DFT results

Q: What does DFT (PBEsol) give for InGa4Al2N7 [R3m]?
A: The electron effective mass is 0.19 m_e.

Task: estimate the vdW-DF-cx result for Tl2SnF2Cl4 [C2/m, no. 12] (-2% isotropic strain within the (001) plane).
Answer: electron effective mass 0.80 m_e

Task: estimate the DFT-LDA result for Ga4Al3As7 [P1].
Answer: electron effective mass 0.07 m_e

Q: What does HSE06 hybrid DFT give for PbBi2O6 [P-31m, no. 162]?
A: The electron effective mass is 0.37 m_e.

Q: What does r²SCAN+rVV10 give for HgF [I4/mmm, no. 139]?
A: The electron effective mass is 0.37 m_e.

Task: estimate the BEEF-vdW result for CdZrSi2O7 [C2, no. 5].
Answer: electron effective mass 0.59 m_e

Task: estimate the r²SCAN+SOC result for Li2Y2SiS6 [Cc].
Answer: electron effective mass 1.12 m_e

Task: estimate the r2SCAN meta-GGA result for BaCaSnO4 [Cmc21].
Answer: electron effective mass 0.43 m_e

Task: estimate the r2SCAN meta-GGA result for BeNaAgSiSe4 [C2, no. 5].
Answer: electron effective mass 0.24 m_e

Task: estimate the HSE06+D3 result for CCl3F3Ge [C2/m, no. 12] (lattice fixed to that of CCl3F3Si) (remark: doubtful).
Answer: electron effective mass 2.21 m_e

Task: estimate the HSE06 hybrid DFT result for CaAg2Se2 [P-3m1, no. 164].
Answer: electron effective mass 0.15 m_e

Task: estimate the r2SCAN meta-GGA result for CaPb2Te3 [Immm, no. 71] (under uniaxial strain of +0.5% in the [010] direction).
Answer: electron effective mass 0.17 m_e

Task: estimate the rVV10 result for C6BrI2N3O6 [C2] (remark: doubtful).
Answer: electron effective mass 4.84 m_e

Task: estimate the PBEsol+D3(BJ) result for Mg2Al2Se5 [P-3m1, no. 164] (3 GPa) (remark: doubtful).
Answer: electron effective mass 0.18 m_e

Task: estimate the r2SCAN meta-GGA result for Ba2BiTaO6 [R-3] (-2.4% uniaxial strain along [11-20]) (remark: doubtful: the cells may differ in a second way, such as a distortion that only some of them made, so their differences needn't come from the stated change).
Answer: electron effective mass 0.48 m_e

Task: estimate the HSE06+D3(BJ) result for ScHSSe [Cmc21, no. 36] (+2% isotropic strain within the (010) plane).
Answer: electron effective mass 0.91 m_e

Task: estimate the SCAN result for PbGe3O8 [C2/m] (-0.8% uniaxial strain along [010]).
Answer: electron effective mass 0.19 m_e

Task: estimate the r2SCAN meta-GGA result for ZnS [P63mc, no. 186] (7.5 GPa).
Answer: electron effective mass 0.21 m_e
As measured, ZnS (phase not stated) at ambient pressure has an electron mass of 0.27 m_e (300 K, zincblende and wurtzite not distinguished).

Q: What does MS0 give for open-framework Si (Si24) [Cmcm] (+1.6% uniaxial strain along [001])?
A: The electron effective mass is 0.32 m_e.
Experimentally, unstrained Si (Fd-3m) has an electron mass of 0.26 mₑ (a conductivity mass).

Task: estimate the DFT (PBEsol) result for SiGe9 [I-4m2, no. 119] (remark: doubtful: the gap is so narrow that the bands may be inverted).
Answer: electron effective mass 0.12 m_e

Task: estimate the r²SCAN+D3(BJ) result for C7H13ClN2O5 [P21/c, no. 14] (+1.2% [001]/[010] shear strain).
Answer: electron effective mass 3.63 m_e

Task: estimate the HSE06 hybrid DFT result for Al7PAs2Sb4 [R3m, no. 160].
Answer: electron effective mass 0.17 m_e

Task: estimate the DFT (PBEsol) result for BaCa3S4 [Cmmm] (remark: doubtful).
Answer: electron effective mass 0.42 m_e

Task: estimate the WC result for NaAlS2 [R-3m] (on the lattice of AgAlS2).
Answer: electron effective mass 0.26 m_e

Task: estimate the TPSS result for Sr4MgSe5 [I4/mmm, no. 139].
Answer: electron effective mass 0.41 m_e

Task: estimate the WC result for AuSb3O6 [P2/m, no. 10] (5 GPa).
Answer: electron effective mass 1.09 m_e

Q: What does rev-vdW-DF2 give for SiI3At [Pmn21, no. 31] (6 GPa)?
A: The electron effective mass is 0.40 m_e.

Task: estimate the HLE17 result for Cu2ZnGeS2Te2 [C2].
Answer: electron effective mass 0.14 m_e

Q: What does HSE06+D3 give for C7H5P [Pc, no. 7]?
A: The electron effective mass is 2.18 m_e.

Task: estimate the r²SCAN+D3(BJ) result for C15H10O2 [P-1, no. 2] (4.5 GPa).
Answer: electron effective mass 1.40 m_e

Q: What does HSE06 hybrid DFT give for Pb3O4 [Pbam, no. 55] ((001) in-plane biaxial strain of +1%, no out-of-plane cell relaxation)?
A: The electron effective mass is 0.48 m_e.

Task: estimate the mBJ result for Ag2POF5 [Imm2, no. 44].
Answer: electron effective mass 0.76 m_e